DFT results

We ran GGA-PBEsol on Cd2MgZnSe4 (space group P2221) and found that its m_e* is 0.10 mₑ.
When rock-salt ZrC (space group Fm-3m) is calculated with PET-MAD-S 1.6 (machine-learned potential) (remark: without LO-TO splitting), the maximum zone-center phonon frequency (no LO-TO splitting) is 395 cm⁻¹. When it is measured, the zone-centre TO phonon is 434 cm⁻¹ (zone-centre optical mode, TO and LO not distinguished).
When Pt2Si3C3Sn2 (space group R3m) is calculated with rev-vdW-DF2, the ρ is 8.285 g/cm3, the mean NN distance is 2.051 Å, the lattice parameter a is 3.226 Å, the cell parameter along the c axis is 49.90 Å and the average Pt-site bond length (first coordination sphere) is 2.338 Å.
When Ga6InN7 (space group R-3m) is calculated with PET-OMat-S (machine-learned potential) (remark: without LO-TO splitting), the maximum zone-center phonon frequency (no LO-TO splitting) is 598 cm⁻¹.
When TeI2 (space group P42/mnm) is calculated with LDA, the volume is 42.2 Å³/atom.
We ran GGA-PBE on α-NaS (+3% uniaxial strain along [11-20], other dimensions held) (remark: doubtful: it includes the strain energy of another functional's geometry) and found that its strain energy is -1.549 meV per atom.
We ran GGA-PBEsol on yttrium scandium indium nitride (YSc2In2N5) (space group R-3m) (+2% uniaxial strain along [1-100]) (remark: doubtful) and found that its m_e* is 0.56 mₑ.
When SiSn (space group R3m) (-1% biaxial strain in the (0001) plane) is calculated with GGA-PBEsol, the electronic DOS in a window of about ±0.2 eV centered on the Fermi energy is 0.145 states/eV per atom and the average in-plane stress (σ_xx + σ_yy)/2 (tensile > 0) is -1.236 GPa.
We ran GGA-PBEsol on B2 ScRu (+1% biaxial strain in the (111) plane) and found that its frequency of the lowest Γ-point optical mode (negative values denote imaginary frequencies) is 213.7 cm⁻¹.
When NaTaO3 (space group R3c) is calculated with MACE-MPA-0 (machine-learned potential), the frequency of the lowest Γ-point optical mode (negative values denote imaginary frequencies) is 69.24 cm⁻¹.
We ran PET-OMat-S+D3(BJ) (machine-learned potential) on potassium lanthanum titanium oxide (KLaTi2O6) (space group P4/mmm) (-1.2% biaxial strain in the (001) plane) and found that its strain energy is 3.648 meV per atom and its average in-plane stress (σ_xx + σ_yy)/2 (tensile > 0) is -4.159 GPa.
When intermetallic Fe13Co3 (space group P4/mmm) (-3% biaxial strain in the (001) plane) is calculated with SevenNet-0 (machine-learned potential), the strain energy is 4.313 meV per atom and the average in-plane stress (σ_xx + σ_yy)/2 (tensile > 0) is -1.691 GPa.
We ran GGA-PBE on rock-salt YN (-0.8% uniaxial strain along [110]) and found that its strain energy is 0.975 meV per atom and its σ (uniaxial, tension positive) is -2.406 GPa.
When ZrTaNbN3 (space group C2/c) is calculated with PET-MAD-S 1.6 (machine-learned potential), the volume is 11.3 Å³/atom.
When sodium antimonide (Na3Sb) (space group Pmm2) (at 4 GPa) is calculated with r²SCAN, the change in cell volume is -13.98 %.
We ran GGA-PBEsol on an atomically thin sheet of BiIn2SbTe6 (+2% uniaxial strain along a shortest lattice vector, other dimensions held) (remark: doubtful) and found that its ionisation energy is 5.27 eV.
When palladium nickel silicide (PdNi3Si4) (space group Pm) (+2% uniaxial strain along [001]) is calculated with GGA-PBEsol, the volume is 12.6 Å³/atom.
When Sb2Te3 (space group Pnma) is calculated with PET-OMAD-S+D3(BJ) (machine-learned potential), the shear modulus (VRH average) is 15.01 GPa, the isotropic Young's modulus in the Voigt–Reuss–Hill (VRH) scheme is 39.67 GPa and the VRH Poisson's ratio is 0.322. As measured, Sb2Te3 (R-3m) has a shear modulus of 18 GPa (polycrystal, 300 K, resonant ultrasound) and a Young's modulus of 45 GPa (polycrystal, 300 K, resonant ultrasound).
When Si7C (space group P-43m) (+3% uniaxial strain along [001]) is calculated with GGA-PBE, the electronic DOS in a window of about ±0.2 eV centered on the Fermi energy is 0.056 states/eV per atom, the strain energy is 6.955 meV per atom and the σ (uniaxial, tension positive) is 4.366 GPa.
We ran GGA-PBEsol on rock-salt VO (space group Fm-3m) (remark: without LO-TO splitting) and found that its maximum zone-center phonon frequency (no LO-TO splitting) is 248 cm⁻¹.
When Al5P4As (space group Imm2) (-1% uniaxial strain along [100]) is calculated with GGA-PBEsol (remark: doubtful), the m_e* is 0.32 mₑ.
When ZrNb3C2N2 (space group Pm) (on the lattice of TaNb3C2N2) is calculated with r²SCAN, the mean NN distance is 2.210 Å and the ⟨d⟩ from the Zr site to its 6 NNs is 2.290 Å.
We ran r2SCAN+rVV10 on TaReS2Te2 (space group P3m1) (+1.5% biaxial strain in the (0001) plane) and found that its electronic DOS in a window of about ±0.2 eV centered on the Fermi energy is 0.778 states/eV per atom.
We ran GGA-PBEsol on intermetallic Hf7V (space group P-6m2) (-1% biaxial strain in the (0001) plane) (remark: doubtful) and found that its volume is 20.5 Å³/atom.
When L12 PdCu3 (+1% biaxial strain in the (111) plane) is calculated with GGA-PBEsol, the volume is 12.3 Å³/atom. When unstrained PdCu3 (Pm-3m) is measured, the volume is 12.56 Å³/atom (diffraction).
We ran GGA-PBEsol on ruthenium palladium nickel silicide (RuPdNiSi6) (space group Imm2) and found that its enthalpy of formation is -0.41 eV atom⁻¹.
When tantalum niobium molybdenum phosphide (TaNbMoP3) (space group Amm2) (-1% uniaxial strain along [100]) is calculated with GGA-PBEsol, the volume is 15.0 Å³/atom.
When WMo (space group Cmmm) (+1% biaxial strain in the (001) plane) is calculated with LDA, the strain energy is 4.380 meV per atom and the average in-plane stress (σ_xx + σ_yy)/2 (tensile > 0) is 4.700 GPa.
We ran GGA-PBE on BaMnSb2 (space group I4/mmm) (+5.4% shear strain between [110] and [001]) (remark: not the ground state) and found that its mean NN distance is 3.040 Å, its minimum first-shell distance around Sb is 2.726 Å and its maximum distance from Sb to its first-shell neighbors is 3.175 Å.
We ran TASK on B3Sb2As (space group Imm2) (-0.75% biaxial strain in the (001) plane) and found that its calculated minimum direct band gap is 1.722 eV.
We ran HSE06@PBE on Ga4Al2SbPAs4 (space group C2) (+1% biaxial strain in the (001) plane) and found that its calculated minimum direct band gap is 1.229 eV.
We ran LDA on B2 CoFe (space group Pm-3m) and found that its Debye temperature from elastic constants is 503.4 K.